GW (G₀W₀@HSE06) predicts that Y2ScAlO6 (R-3, rhombohedral) has a strong-absorption onset (α = 10 μm⁻¹) of 7.558 eV, an optical reflectivity at a wavelength of 589 nm of 10.06 %, a refractive index at 589 nm of 1.929, an imaginary part of the refractive index at 589 nm of 0.000, a refractive index at 193 nm of 2.278 and an imaginary part of the refractive index at 193 nm of 0.000.
PBEsol gives CdGa2Te4 (P-42m, tetragonal) a strong-absorption onset (α = 10 μm⁻¹) of 1.732 eV, an optical reflectivity at a wavelength of 589 nm of 36.70 %, a refractive index at 589 nm of 3.850, an imaginary part of the refractive index at 589 nm of 0.898, a refractive index at 193 nm of 1.220 and an imaginary part of the refractive index at 193 nm of 2.238. In experiments on CdGa2Te4 (I-4), the refractive index is 3 (spectroscopic ellipsometry).
PBEsol predicts that Mg4SSe2Te (C2) has a strong-absorption onset (α = 10 μm⁻¹) of 3.678 eV, an optical reflectivity at a wavelength of 589 nm of 18.56 %, a refractive index at 589 nm of 2.514, an imaginary part of the refractive index at 589 nm of 0.001, a refractive index at 193 nm of 2.061 and an imaginary part of the refractive index at 193 nm of 1.801.
HSE06+D3 gives CO2 (R-3c, rhombohedral) (at 1 GPa) a strong-absorption onset (α = 10 μm⁻¹) of 9.843 eV, an optical reflectivity at a wavelength of 589 nm of 3.684 %, a refractive index at 589 nm of 1.475, an imaginary part of the refractive index at 589 nm of 0.000, a refractive index at 193 nm of 1.599 and an imaginary part of the refractive index at 193 nm of 0.000. When CO2 (cubic) at ambient pressure is measured, the refractive index is 1.4 (at 589 nm, solid CO2).
HSE06 gives CaHfPb2O6 (F-43m, cubic) a strong-absorption onset (α = 10 μm⁻¹) of 5.016 eV, an optical reflectivity at a wavelength of 589 nm of 13.38 %, a refractive index at 589 nm of 2.154, an imaginary part of the refractive index at 589 nm of 0.000, a refractive index at 193 nm of 2.170 and an imaginary part of the refractive index at 193 nm of 1.261.
HSE06 gives HfZrMo4O16 (C2, monoclinic) (+1% equibiaxial strain in (001)) a strong-absorption onset (α = 10 μm⁻¹) of 4.708 eV, an optical reflectivity at a wavelength of 589 nm of 14.58 %, a refractive index at 589 nm of 2.236, an imaginary part of the refractive index at 589 nm of 0.000, a refractive index at 193 nm of 2.317 and an imaginary part of the refractive index at 193 nm of 1.482.
DD-r²SCANH gives Ba3As2S8 (P-3m1, trigonal) (-0.75% equibiaxial strain in (0001)) a strong-absorption onset (α = 10 μm⁻¹) of 4.311 eV, an optical reflectivity at a wavelength of 589 nm of 15.53 %, a refractive index at 589 nm of 2.301, an imaginary part of the refractive index at 589 nm of 0.000, a refractive index at 193 nm of 2.905 and an imaginary part of the refractive index at 193 nm of 1.013.
r2SCAN gives Li2TlAsS4 (I-42m, tetragonal) (+1.5% equibiaxial strain in (100)) a strong-absorption onset (α = 10 μm⁻¹) of 3.192 eV, an optical reflectivity at a wavelength of 589 nm of 21.15 %, a refractive index at 589 nm of 2.701, an imaginary part of the refractive index at 589 nm of 0.066, a refractive index at 193 nm of 2.203 and an imaginary part of the refractive index at 193 nm of 1.904.
RS-DDH gives LiAgC2N2 (R-3m, rhombohedral) a strong-absorption onset (α = 10 μm⁻¹) of 3.953 eV, an optical reflectivity at a wavelength of 589 nm of 10.29 %, a refractive index at 589 nm of 1.944, an imaginary part of the refractive index at 589 nm of 0.000, a refractive index at 193 nm of 1.955 and an imaginary part of the refractive index at 193 nm of 0.256.
TM gives Ga4PAsSb2 (Amm2, orthorhombic) (remark: doubtful: the cell isn't fully relaxed) a strong-absorption onset (α = 10 μm⁻¹) of 1.701 eV, an optical reflectivity at a wavelength of 589 nm of 40.81 %, a refractive index at 589 nm of 4.307, an imaginary part of the refractive index at 589 nm of 0.971, a refractive index at 193 nm of 0.932 and an imaginary part of the refractive index at 193 nm of 2.530.
HSE06 predicts that AgBC4N4 (P-43m, cubic) (+0.8% equibiaxial strain in (001)) has a strong-absorption onset (α = 10 μm⁻¹) of 6.124 eV, an optical reflectivity at a wavelength of 589 nm of 4.623 %, a refractive index at 589 nm of 1.548, an imaginary part of the refractive index at 589 nm of 0.000, a refractive index at 193 nm of 1.891 and an imaginary part of the refractive index at 193 nm of 0.462.
r2SCAN gives LuAlB2O6 (R-3) (+0.8% biaxial strain in the (0001) plane) a strong-absorption onset (α = 10 μm⁻¹) of 6.945 eV, an optical reflectivity at a wavelength of 589 nm of 8.184 %, a refractive index at 589 nm of 1.801, an imaginary part of the refractive index at 589 nm of 0.000, a refractive index at 193 nm of 2.179 and an imaginary part of the refractive index at 193 nm of 0.009.
DD-r²SCANH predicts that SrZrTeO6 (P312) (at 3 GPa) has a strong-absorption onset (α = 10 μm⁻¹) of 7.127 eV, an optical reflectivity at a wavelength of 589 nm of 7.594 %, a refractive index at 589 nm of 1.761, an imaginary part of the refractive index at 589 nm of 0.000, a refractive index at 193 nm of 2.047 and an imaginary part of the refractive index at 193 nm of 0.007.
TASK gives Rb2Ag2ZrSe4 (C222, orthorhombic) (at 1 GPa) a strong-absorption onset (α = 10 μm⁻¹) of 3.443 eV, an optical reflectivity at a wavelength of 589 nm of 15.21 %, a refractive index at 589 nm of 2.279, an imaginary part of the refractive index at 589 nm of 0.000, a refractive index at 193 nm of 1.862 and an imaginary part of the refractive index at 193 nm of 0.730.
PBEsol gives BeCaO2 (I-42d, tetragonal) (+1.5% (001) biaxial strain, out-of-plane dimension fixed) a strong-absorption onset (α = 10 μm⁻¹) of 5.515 eV, an optical reflectivity at a wavelength of 589 nm of 10.96 %, a refractive index at 589 nm of 1.990, an imaginary part of the refractive index at 589 nm of 0.000, a refractive index at 193 nm of 2.529 and an imaginary part of the refractive index at 193 nm of 0.784.
AM05 gives HgZn5S5Se (P3m1) (-0.8% uniaxial strain along [0001]) a strong-absorption onset (α = 10 μm⁻¹) of 2.983 eV, an optical reflectivity at a wavelength of 589 nm of 22.98 %, a refractive index at 589 nm of 2.821, an imaginary part of the refractive index at 589 nm of 0.221, a refractive index at 193 nm of 2.493 and an imaginary part of the refractive index at 193 nm of 1.850.